r2SCAN predicts that Ta8CN7 (Pm) has a calculated band gap of 0.0 eV.
HSEsol gives VSn2S5Se (P3m1) (-1.6% uniaxial strain along [1-100]) a calculated band gap of 0.0 eV.
GW (G0W0@PBE) predicts that Al4SeS3 (P3m1) (on the lattice of Ga4SeS3) has a calculated band gap of 2.0 eV.
PBE predicts that Zr2CSn MAX phase has a calculated band gap of 0.0 eV.
As measured, NiSi (Pnma) has a band gap of 0 eV (metallic, no gap). PBE predicts that NiSi (P63/mmc) has a calculated band gap of 0.0 eV.
PBE0@PBE predicts that GeSiO4 (P21) has a calculated band gap of 6.9 eV.
PBEsol predicts that Cd4SSe2Te (Pm) (remark: doubtful: the gap is so narrow that the bands may be crossed or inverted) has a calculated band gap of 0.1 eV.
RPBE predicts that LuAg2In (Fm-3m) has a calculated band gap of 0.0 eV.
PBEsol gives Bi2O2Se (I4/mmm) a calculated band gap of 0.5 eV.
In experiments on Si0.5Ge0.5 (alloy, amorphous), the optical gap is 1.45 eV (film, hydrogenated a-Si,Ge:H, about 50 at.% Ge, glow discharge, Tauc plot). GFN1-xTB (tight binding) gives SiGe (P6_3mc) (+4.5% shear strain between [11-20] and [1-100]) a calculated band gap of 0.0 eV.
HSE06 gives NaH (Fm-3m) a calculated band gap of 4.9 eV.
Experiment gives WS2 (R3m) an optical gap of 2.07 eV (3R). HSE06@PBE gives rhombohedral WS2 a calculated band gap of 1.4 eV.
GW (G0W0@PBE) predicts that YSc2InN4 (P2/m) has a calculated band gap of 1.5 eV.
In experiments on LaCoO3 (rhombohedral distorted perovskite, R-3c) at ambient pressure, the band gap is 0.6 eV. PBEsol gives cubic LaCoO3 (Pm-3m) (at 2.5 GPa) a calculated band gap of 0.0 eV.
HSE06@PBE predicts that Si2As3PO14 (P1) (-2% biaxial strain in the (001) plane) has a calculated band gap of 4.9 eV.
LDA+SOC predicts that Al4P2AsSb (Pmm2) (at 8 GPa) (remark: doubtful: the gap is so narrow that the bands may be crossed or inverted) has a calculated band gap of 0.1 eV.